{"compound": "ScAlN2", "space_group": "P3m1, trigonal", "method": "PET-OMat-S (machine-learned potential)", "V/N [A^3/atom]": 12.6}
{"compound": "Fe3CoPtNi", "space_group": "P3m1, trigonal", "system": "(0001) biaxial strain, ε = -2.25%", "method": "r2SCAN", "average DOS within approximately ±0.2 eV of the Fermi level [states/eV per atom]": 0.577, "spin polarization around the Fermi energy [%]": -60.77, "maximum local spin moment [Bohr magnetons]": 2.822}
{"compound": "PdCo7", "space_group": "Fmmm, orthorhombic", "method": "PET-OMat-S (machine-learned potential)", "modulus of rigidity (Hill average) [GPa]": 85.32, "Hill Young's modulus E_H [GPa]": 220.6, "VRH Poisson's ratio": 0.293, "longitudinal wave speed c_L in a polycrystal [km s⁻¹]": 5.577, "polycrystalline shear wave velocity [km s⁻¹]": 3.019, "Θ_D (elastic) [K]": 444.3}
{"compound": "PtNiAl2", "space_group": "Pmn2_1, orthorhombic", "system": "(100) biaxial strain, ε_∥ = +1.5%, ε_⊥ = 0", "method": "MACE-MPA-0 (machine-learned potential)", "elastic strain energy [meV/atom]": 5.160, "average in-plane stress (σ_xx + σ_yy)/2 (tensile > 0) [GPa]": 3.722}
{"compound": "GeCO4", "space_group": "P2, monoclinic", "method": "HSE06@PBE", "theoretical E_g (direct) [eV]": 5.944}
{"compound": "BaMgB8", "space_group": "Pmn2_1, orthorhombic", "method": "PBE", "formation enthalpy [eV per atom]": -0.05}
{"compound": "WMoO6", "space_group": "P4mm, tetragonal", "system": "(001) biaxial strain, ε = -1%", "method": "SCAN", "theoretical VBM–CBM gap [eV]": 0.50}
{"compound": "wurtzite InSb", "system": "pressure: 3 GPa", "method": "PBE", "V/N [A^3/atom]": 33.8, "observed": "InSb (F-43m) at ambient pressure: volume = 34.12 Å³/atom (diffraction)"}
{"compound": "Lu2AsPO8", "space_group": "I-4m2, tetragonal", "system": "(100) biaxial strain, ε = +1.6%", "method": "PBEsol", "remark": "doubtful", "elastic strain energy [meV/atom]": 6.528}
{"compound": "CdZnW2O8", "space_group": "P2, monoclinic", "method": "HSE06@PBE", "theoretical E_g (direct) [eV]": 4.779}
{"compound": "YMo2Fe10", "space_group": "Immm", "method": "PBE", "net magnetic moment μ [μB per atom]": 1.40, "observed": "YMo2Fe10 (ThMn12 type, I4/mmm): saturation moment per atom = 1.31 μB (average per 3d transition metal atom)"}
{"compound": "MnSnTa2O8", "space_group": "C2/m, monoclinic", "system": "antiferromagnetic order between adjacent (110) planes", "method": "PBEsol", "net magnetic moment μ [μB per atom]": 0.00}